DFT results

- barium cobaltite(010) surface (space group Cmcm, no. 63), 9.6-Å-thick slab: r²SCAN+rVV10 largest spin moment on one atom 2.015 μB
- Cu3F4H2O2 (space group P21/c, no. 14): r2SCAN meta-GGA (remark: not the ground state) largest spin moment on one atom 0.759 μB
- LuO3V perovskite: HSE06 hybrid DFT largest spin moment on one atom 1.632 μB; vs experiment: ordered moment 1.18 μB (distorted perovskite, for V, 4.2 K, neutron diffraction)
- CoRhSnTi (space group F-43m, no. 216): HISS (remark: not the ground state) largest spin moment on one atom 1.840 μB
- strontium iron niobate(010) surface (space group P21/c, no. 14), 11.1-Å-thick slab: HSE06 hybrid DFT (remark: not the ground state) largest spin moment on one atom 4.103 μB
- BiF6Mo (space group R-3, no. 148): DFT (PBEsol) largest spin moment on one atom 1.903 μB
- CoU(110) surface (space group I213, no. 199), 4.4-Å-thick slab: r2SCAN meta-GGA (remark: doubtful) largest spin moment on one atom 2.155 μB
- CoGaMo4S6Se2 (space group R3m, no. 160): HSE06 hybrid DFT largest spin moment on one atom 1.679 μB
- rhombohedral neodymium oxyfluoride(11-20) surface (space group R-3m, no. 166), 3.9-Å-thick slab: DFT (PBEsol) largest spin moment on one atom 2.830 μB
- As2Ni2O8Sr (space group R-3, no. 148): LDA+U largest spin moment on one atom 1.699 μB
- CrF6Li2 (space group P42/mnm, no. 136): DFT (PBEsol) largest spin moment on one atom 1.702 μB
- calcite-type nickel carbonate: PBEsol+U (remark: not the ground state) largest spin moment on one atom 1.752 μB; vs experiment: ordered moment 1.9 μB (for Ni, at 4.5 K, by neutron diffraction, on a powder)
- CoC4N2H8O4 (space group C2/m, no. 12): optB86b-vdW+U largest spin moment on one atom 2.739 μB
- laurionite-type BaHIO, yttrium-for-barium substitution (Y_Ba), 1 out of 8: r²SCAN+D3(BJ)-ATM (remark: doubtful: differences from other cells or methods may come from unequal k-meshes, smearings or other settings) largest spin moment on one atom 0.220 μB
- Ba5Cr5O14 (space group P-3m1, no. 164): TASK (remark: not the ground state) largest spin moment on one atom 2.914 μB; vs experiment: ordered moment 2.1 μB (5-layer polytype, for Cr, 5 K, neutron powder diffraction)
- CuGeInO4 (space group Cc, no. 9), chromium-for-germanium substitution (Cr_Ge), 1 out of 4: r2SCAN meta-GGA (remark: doubtful: differences from other cells or methods may come from unequal k-meshes, smearings or other settings) largest spin moment on one atom 1.664 μB
- Sn2NiF6 (space group P-3): PBEsol+U largest spin moment on one atom 1.786 μB
- Au3Mn(0001) surface (space group P63/mmc, no. 194), 9.4-Å-thick slab: HSE06 hybrid DFT (remark: not the ground state) largest spin moment on one atom 4.656 μB
- F4H4O2RbV (space group C2/c, no. 15): DFT (PBEsol) largest spin moment on one atom 1.585 μB
- cesium nickel fluoride (space group R3m, no. 160): DFT (PBEsol) largest spin moment on one atom 1.643 μB; vs experiment: CsNiF3 (P63/mmc): ordered moment 2.26 μB (for Ni, neutron diffraction)
- AmSb (space group R-3m): DFT (PBEsol) largest spin moment on one atom 6.215 μB
- NiO3Pt (space group R-3, no. 148), fluorine-for-oxygen substitution (F_O), 1 out of 24: DFT (PBEsol) (remark: not the ground state) largest spin moment on one atom 1.466 μB
- Na2AcYS4 (space group P2/m), As substituting for S (next to 2 Ac, 3 Na and 1 Y), 1 in 16: DFT (PBEsol) (remark: doubtful: differences from other cells or methods may come from unequal k-meshes, smearings or other settings) largest spin moment on one atom 0.489 μB
- NbO4V (space group P2/c, no. 13): r²SCAN+rVV10 largest spin moment on one atom 1.609 μB